{"compound": "W2RuCo5", "space_group": "Amm2, no. 38", "system": "[010] axis strained uniaxially by -3%", "method": "PET-OMat-S (machine-learned potential)", "average volume per atom [A^3/atom]": 12}
{"compound": "Sr3AsClBr2", "space_group": "P4/mmm, no. 123", "system": "(001) in-plane biaxial strain of -1%", "method": "r²SCAN", "average volume per atom [A^3/atom]": 33}
{"compound": "UAu2", "space_group": "Cmmm, no. 65", "method": "HSE", "average volume per atom [A^3/atom]": 21, "measured": "UAu2 (P-3m1): volume 20.30 Å³/atom (diffraction)"}
{"compound": "vacancy-ordered double perovskite rubidium chloroplatinate", "space_group": "Fm-3m, no. 225", "system": "(001) in-plane biaxial strain of -0.5%", "method": "CHGNet 0.3.0 (machine-learned potential)", "average volume per atom [A^3/atom]": 29, "measured": "unstrained Rb2PtCl6 (Fm-3m): volume 26.82 Å³/atom (diffraction)"}